Formula & Space group & experiment & Theory & Remark & Net magnetic moment [μB per atom] \\
\hline
BaLaO2 & R-3m, rhombohedral & - & r2SCAN meta-GGA & - & 0.00 \\
Ni4SbAs3 & Pmmn & - & DFT (PBEsol) & - & 0.00 \\
Ru2O5 & C2221 & - & r2SCAN+rVV10 & - & 0.00 \\
K8Os3Nb5O24 & Pm-3m & - & r2SCAN meta-GGA & the magnetic order is undecided & 0.06 \\
NaCrTe2 & P63mc, hexagonal & NaCrTe2 (P-3m1): saturation moment per atom = 0.65 μB (single crystal, in a saturating field, 2 K, SQUID magnetometry) & r2SCAN meta-GGA & the magnetic order is undecided & 0.75 \\
MoSbO5 & P-1, triclinic & - & r2SCAN+rVV10 & - & 0.00 \\
MoSiO5 & I4mm & - & r2SCAN+rVV10 & - & 0.00 \\
ZnCoO2 & Pna21 & - & r2SCAN+U & - & 0.00 \\
beta-MgMoO4 & - & - & r2SCAN meta-GGA & - & 0.00 \\
Co3Pt2O7 & P3, trigonal & - & r2SCAN meta-GGA & the magnetic order is undecided & 0.09 \\
NpPd2Sb & P4/mmm, tetragonal & - & r2SCAN+rVV10 & - & 1.03 \\
TlLaO3 & P63/mmc, hexagonal & - & HSE06 hybrid DFT & - & 0.00 \\
Ni4AlSi3 & P-6m2, hexagonal & - & r2SCAN meta-GGA & - & 0.00 \\
LaCrC2 & P63/mmc & - & r2SCAN meta-GGA & - & 0.00 \\
Cs3SmSb2 & Ibam, orthorhombic & - & r2SCAN+rVV10 & 4f moments left out & 0.00 \\
Fe4CoRh3 & Im-3m, cubic & - & r2SCAN meta-GGA & - & 2.25 \\
Ca2UO5 & P21/c, monoclinic & - & r2SCAN meta-GGA & - & 0.00 \\
wurtzite InSb & P63mc & - & r2SCAN+rVV10 & - & 0.00 \\
BiSi2O4 & P2221, orthorhombic & - & r2SCAN+rVV10 & - & 0.00 \\
K2I3Cl & R-3m & - & r2SCAN meta-GGA & - & 0.00 \\
K7Nb4Se12 & P-62m, hexagonal & - & r2SCAN+rVV10 & the magnetic order is undecided & 0.13 \\
Zr3MoN6 & P42/nnm, tetragonal & - & r2SCAN meta-GGA & - & 0.00 \\
Zr5B3 & Cmcm, orthorhombic & - & r2SCAN meta-GGA & the magnetic order is undecided & 0.06 \\
Ca13La3O14 & P4mm & - & r2SCAN meta-GGA & the magnetic order is undecided & 0.00 \\